[DFT (r2SCAN)] pyrite-type magnesium fluoride: mean atomic volume = 10.0 Å³ per atom; vs measured: MgF2 (P42/mnm): volume 10.73 Å³/atom (diffraction)
[r²SCAN+rVV10] SiSe (Cmc21): mean atomic volume = 24.4 Å³ per atom
[DFT (r2SCAN)] ZnCr2O4 (Fd-3m): mean atomic volume = 10.3 Å³ per atom; vs measured: volume 10.32 Å³/atom (298 K, diffraction)
[DFT (r2SCAN)] LaBi2O4Br (P21/c): mean atomic volume = 19.2 Å³ per atom
[r²SCAN+U] MgHgO2 (R-3m): mean atomic volume = 13.3 Å³ per atom
[r²SCAN+rVV10] Ti5Te8 (#12): mean atomic volume = 25.8 Å³ per atom
[DFT (r2SCAN)] Hf2Mo2C3 (C2/m): mean atomic volume = 12.7 Å³ per atom
[r²SCAN+rVV10] zirconium triselenide (#11): mean atomic volume = 24.1 Å³ per atom; vs measured: volume 23.74 Å³/atom (diffraction)
[r²SCAN+rVV10] Pb4AuRb3 (#59): mean atomic volume = 39.8 Å³ per atom
[DFT (r2SCAN)] GaCo6La12 (#204): mean atomic volume = 27.4 Å³ per atom
[DFT (r2SCAN)] Co17Hf2 (#166): mean atomic volume = 11.9 Å³ per atom
[DFT (r2SCAN)] Co2YGe2 (#139): mean atomic volume = 15.8 Å³ per atom
[DFT (r2SCAN)] Ni4CaAs2 (#136): mean atomic volume = 13.9 Å³ per atom
[DFT (r2SCAN)] SnZnNd (#194): mean atomic volume = 24.8 Å³ per atom
[hybrid DFT (HSE06)] Li6Zr2O7 (C2/c): mean atomic volume = 10.3 Å³ per atom; vs measured: volume 10.46 Å³/atom (diffraction)
[DFT (r2SCAN)] Sc2Ba3O5Cl2 (#139): mean atomic volume = 18.2 Å³ per atom
[DFT (r2SCAN)] magnesium molybdate (#2): mean atomic volume = 10.9 Å³ per atom; vs measured: MgMoO4 (C2/m): volume 13.23 Å³/atom (293 K, diffraction)
[DFT-LDA] InPd2Ba (#59): mean atomic volume = 24.1 Å³ per atom
[DFT (r2SCAN)] CoFe3 (#187): mean atomic volume = 11.8 Å³ per atom
[r²SCAN+rVV10] PdSeI (#131): mean atomic volume = 26.5 Å³ per atom
[r²SCAN+rVV10] InBiO2 (#194): mean atomic volume = 16.6 Å³ per atom
[DFT (r2SCAN)] Fe3Nb4 (#191): mean atomic volume = 15.2 Å³ per atom
[DFT (r2SCAN)] Pt2PdMg8 (#12): mean atomic volume = 18.5 Å³ per atom
[DFT (r2SCAN)] La3Sb2S (P-3m1): mean atomic volume = 31.9 Å³ per atom